DFT results

According to HSE06, Cu2HgSnSe2S2 [C2] has a volume of 23 Å³/atom.
At the r²SCAN level, Mg2MnWO6 [P21/c] shows a volume of 11 Å³/atom.
At the r²SCAN level, Ca2ZnP2 [Cmc2_1] shows a volume of 22 Å³/atom.
At the r²SCAN+U+rVV10 level, β-CuB4O7 shows a volume of 7 Å³/atom.
At the r²SCAN level, PbCu3O6 [C2/m] shows a volume of 13 Å³/atom.
At the r²SCAN+U level, Li24Mn3SnCl32 [I4/mmm] shows a volume of 19 Å³/atom.
At the r²SCAN level, NaTi2(AsO4)3 [R-3c] shows a volume of 14 Å³/atom.
According to HSE06, La2TiO5 [Cmcm] has a volume of 16 Å³/atom. In the lab, La2TiO5 (Pnma) shows a volume of 15.32 Å³/atom (diffraction).
According to r²SCAN, Ca4Ag3Sn [R-3m] has a volume of 26 Å³/atom.
According to r²SCANh, Bi2O2Te [I4/mmm] has a volume of 20 Å³/atom.
At the r²SCAN level, AgSbTe [Pnma] shows a volume of 33 Å³/atom.
According to r²SCAN, SrGa2Te4 [Cccm] has a volume of 34 Å³/atom. Measurements on it find a volume of 32.54 Å³/atom (diffraction).
According to r²SCAN+rVV10, Bi2Sn2Te5 [P-3m1] has a volume of 34 Å³/atom.
According to r²SCAN, LaTh31 [Pm-3m] has a volume of 32 Å³/atom.
According to r²SCAN, HoAl3 [Pm-3m] has a volume of 19 Å³/atom. Measurements on HoAl3 (R-3m) find a volume of 18.98 Å³/atom (diffraction).
According to r²SCAN, BeO [F-43m] has a volume of 7 Å³/atom. In experiments on BeO (P63mc), the volume is 6.90 Å³/atom (diffraction).
At the r²SCAN level, ScMoSi [P-62m] shows a volume of 17 Å³/atom.
At the r²SCAN+rVV10 level, UAuSb2 [P4/nmm] shows a volume of 24 Å³/atom.
At the r²SCAN level, MgPd8Sb2 [Immm] shows a volume of 17 Å³/atom.
According to r²SCAN, LaAuGe [P63mc] has a volume of 24 Å³/atom. In the lab, LaAuGe (P63mc) shows a volume of 23.45 Å³/atom (diffraction).
According to r²SCAN, YZr2N2 [Immm] has a volume of 16 Å³/atom.
At the r²SCAN+rVV10 level, ordered Mg0.5Hg0.5Se [P-4m2] shows a volume of 27 Å³/atom.
According to r²SCAN, Nb2W5Mo5 [C2/m] has a volume of 16 Å³/atom.
According to r²SCAN+rVV10, PmI3 [P6_3/mmc] has a volume of 49 Å³/atom.
At the r²SCAN+rVV10 level, AgScTe2 [P-42_1m] shows a volume of 26 Å³/atom.
According to r²SCAN+D4, NbS3 [P21/m] has a volume of 19 Å³/atom.
At the r²SCAN+rVV10 level, KAuI3 [P2_1/c] shows a volume of 38 Å³/atom. In the lab, it shows a volume of 39.01 Å³/atom (diffraction).
According to r²SCAN+rVV10, Ca4Nb6O19 [I23] has a volume of 13 Å³/atom.
According to r²SCAN, NaGaP [C2/m] has a volume of 21 Å³/atom.
According to r²SCAN, Dy2Rh3Si [R-3m] has a volume of 17 Å³/atom.
According to r²SCANh, Y8Sc18GaN27 [P3m1] has a volume of 12 Å³/atom.
According to HSEsol, RbCu3S2 [C2/m] has a volume of 18 Å³/atom.